First-principles data

Within HSE06+D3(BJ), a nanosheet of monoclinic BiTe2 (C2/m, No. 12) (thickness 1 layer) is found to have a calculated smallest direct gap of 1.607 eV and a hole mass (harmonic mean over directions) of 0.192 m_e.
the orthorhombic PbClBr (110) surface (Pnma, No. 62) (thickness t = 3.9 Å) was studied in HSE06, where its calculated smallest direct gap equals 4.221 eV.
rhombohedral TaSe2H (R3m, No. 160) was studied in r²SCAN+D3(BJ), where its calculated smallest direct gap equals 2.262 eV.
the monoclinic LaTaN2O (010) surface (P2_1/m, No. 11) (thickness t = 3.9 Å) was studied in HSE06, where its calculated smallest direct gap equals 3.853 eV. Experimentally, bulk LaTaN2O (alloy, Imma) has a band gap of 2.0 eV (optical measurement).
Within HSE06, the monoclinic bismuth pyrotitanate (110) surface (C2/m, No. 12) (thickness t = 16.7 Å) is found to have a calculated smallest direct gap of 3.977 eV. When bulk Bi2Ti2O7 (Fd-3m) is measured, the band gap is 2.9 eV (powder).
the monoclinic K5AuCl4 (010) surface (C2/m, No. 12) (thickness t = 8.9 Å) was studied in HSE06, where its calculated smallest direct gap equals 3.812 eV.
Within HSE06, the rhombohedral Sr2ScBiO6 (11-20) surface (R-3, No. 148) (thickness t = 11.6 Å) is found to have a calculated smallest direct gap of 2.886 eV.
Within HISS, a nanosheet of monoclinic ordered Hf0.5Ti0.5S2 (C2/m, No. 12) (2L) is found to have a calculated smallest direct gap of 1.600 eV.
Within HSE06, the trigonal PbCdSnS3 (11-20) surface (P3m1, No. 156) (thickness t = 6.0 Å) is found to have a calculated smallest direct gap of 1.159 eV.
the orthorhombic ordered Ga0.2Al0.8P0.4As0.6 (100) surface (Imm2, No. 44) (thickness t = 7.9 Å) was studied in HSE06, where its calculated smallest direct gap equals 2.383 eV.
the monoclinic Cu2GeO3 (010) surface (Cc, No. 9) (thickness t = 10.6 Å) was studied in HSE06, where its calculated smallest direct gap equals 1.769 eV.
cubic PdTl2F6 (Fm-3m, No. 225) was studied in HSE03, where its calculated smallest direct gap equals 3.450 eV.
the monoclinic Ag2HgGeSSe3 (010) surface (Cm, No. 8) (thickness t = 4.1 Å) was studied in MS-B86bl, where its calculated smallest direct gap equals 2.102 eV.
Within HSE03, the orthorhombic MgSn2Sb2 (010) surface (Cmc2_1, No. 36) (thickness t = 8.6 Å) is found to have a calculated smallest direct gap of 0.257 eV.
Within HSE06, a thin (110)-oriented layer of AgBSe2 (~8 Å thick, indexed on the ordered crystal's axes, outermost Se replaced by S) is found to have a calculated smallest direct gap of 2.724 eV.
Within HSE06, the monoclinic Ga2Al2NP3 (010) surface (Cm, No. 8) (thickness t = 5.5 Å) is found to have a calculated smallest direct gap of 1.336 eV.